According to rev-vdW-DF2, rhombohedral In$_{3}$GaSe$_{3}$S (R3m) (+3% shear strain between [1-100] and [0001]) has a calculated smallest direct gap of 0.182 eV.
According to AM05, rhombohedral Ca$_{4}$As$_{2}$BrI (R$\bar{3}$m) (on the lattice of Sr4As2BrI) has a calculated smallest direct gap of 1.696 eV.
Experimentally, unstrained Ag3PS4 (Pmn21) has a band gap of 2.43 eV (powder, diffuse reflectance). At the r2SCAN+D4 level, orthorhombic silver orthothiophosphate (Pmn2$_{1}$) (+1% biaxial strain in the (100) plane) shows a calculated smallest direct gap of 1.554 eV.
When GaAs0.6P0.4 (alloy, F-43m) is measured, the band gap is 1.91 eV (300 K). According to LAK, tetragonal Ga$_{5}$P$_{2}$As$_{3}$ (I$\bar{4}$m2) has a calculated smallest direct gap of 1.870 eV.
According to DD-r2SCANH+SOC, hexagonal LuCuO$_{2}$ (P6$_{3}$/mmc) has a calculated smallest direct gap of 4.661 eV.
At the HSE level, rhombohedral Mg$_{2}$Zn$_{2}$Se$_{3}$Te (R3m) shows a calculated smallest direct gap of 1.787 eV and a hole mass (harmonic mean over directions) of 0.343 m_e.
At the RS-DDH level, cubic KSrAs (F$\bar{4}$3m) (on the lattice of KSrP) shows a calculated smallest direct gap of 2.423 eV.
At the TASK level, orthorhombic mercury difluoride (Pnma) (+1% uniaxial strain along [100]) shows a calculated smallest direct gap of 2.256 eV.
At the HSEsol level, rhombohedral SnB$_{2}$TiS$_{6}$ (R$\bar{3}$) shows a calculated smallest direct gap of 1.000 eV.
At the HSE level, monoclinic HfSnO$_{4}$ (C2/c) shows a calculated smallest direct gap of 5.050 eV.
According to DFT-LDA, Sr2ZnO2ClBr (I4mm) has a calculated smallest direct gap of 3.305 eV.
At the HSE level, Pb4PBiO (I4mm) (on the lattice of Ba4PBiO) shows a calculated smallest direct gap of 0.774 eV.
According to HSE, rhombohedral CsNaSn$_{2}$Cl$_{6}$ (R3) has a calculated smallest direct gap of 4.002 eV.
According to HISS, β-zirconium(IV) molybdate (-1% uniaxial strain along [100]) has a calculated smallest direct gap of 5.143 eV.
According to GLLB-SC, triclinic Si$_{2}$Sb$_{2}$TeSe$_{5}$ (P1) (at 3 GPa) has a calculated smallest direct gap of 0.845 eV.
According to HSE, Pb4Sn2SeTe5 (P3m1) has a calculated smallest direct gap of 0.767 eV.
As measured, unstrained PbSe0.5Te0.5 (alloy, Fm-3m) has a band gap of 0.3 eV (300 K, optical gap). According to HSE, Pb2SeTe (P4/nmm) (+1.6% biaxial strain in the (001) plane) has a calculated smallest direct gap of 0.916 eV, an energy relative to the unstrained cell of 6.117 meV/atom and a mean in-plane stress, positive in tension of 1.826 GPa.
At the HISS+SOC level, rhombohedral Ga$_{8}$PAs$_{3}$Sb$_{4}$ (R3m) (on the lattice of Al8PAs3Sb4) (remark: doubtful: the gap is so narrow that the bands may be crossed or inverted) shows a calculated smallest direct gap of 0.024 eV.
According to HISS, triclinic Ag$_{2}$HgGeTeSSe$_{2}$ (P1) has a calculated smallest direct gap of 0.966 eV.
According to optB86b-vdW, monoclinic SrY$_{2}$F$_{8}$ (C2/m) has a calculated smallest direct gap of 7.233 eV.
According to DD-PBE0, zircon-type bismuth vanadium tetraoxide has a calculated smallest direct gap of 3.976 eV.
At the HSE level, rhombohedral Na$_{2}$TaBiO$_{6}$ (R3) shows a calculated smallest direct gap of 3.075 eV.
At the HSE level, rhombohedral Cs$_{2}$RbRhF$_{6}$ (R$\bar{3}$) shows a calculated smallest direct gap of 4.736 eV.
According to HISS, LiC2HO2 (P-1) (-1.5% uniaxial strain along [100]) has a calculated smallest direct gap of 5.175 eV.
At the r²SCAN level, trigonal HfSSe (P3m1) (-2.4% biaxial strain in the (0001) plane, other dimensions held) shows a calculated smallest direct gap of 1.228 eV.
According to revPBE0, rhombohedral SrB$_{2}$PtO$_{6}$ (R$\bar{3}$) (at 8 GPa) has a calculated smallest direct gap of 5.140 eV.
At the optPBE-vdW level, TiSn3S5Se3 (P3m1) shows a calculated smallest direct gap of 0.332 eV.
At the r²SCAN level, cubic Cs$_{2}$AgRhF$_{6}$ (Fm$\bar{3}$m) (on the lattice of Cs2KRhF6) shows a calculated smallest direct gap of 1.849 eV.
Experimentally, unstrained BeSe (zincblende, F-43m) has a smallest direct gap of 5.5 eV (direct gap at zone centre). At the HSE level, tetragonal beryllium selenide (P4$_{2}$/mnm) (+1% uniaxial strain along [001]) shows a calculated smallest direct gap of 4.171 eV, an energy relative to the unstrained cell of 0.750 meV/atom and a uniaxial stress, positive in tension of 1.393 GPa.
At the MS0 level, monoclinic In$_{2}$Ga$_{5}$P$_{4}$As$_{3}$ (Cm) shows a calculated smallest direct gap of 1.059 eV.
As measured, unstrained La3TaO7 (orthorhombic weberite, Cmcm) has a band gap of 4.6 eV. According to AM05, weberite-type La$_{3}$TaO$_{7}$ (-0.5% uniaxial strain along [100]) has a calculated smallest direct gap of 3.630 eV.
Measurements on InP (F-43m) find a band gap of 1.3 eV (p-type). According to HSE, ZB indium monophosphide has a calculated smallest direct gap of 1.392 eV.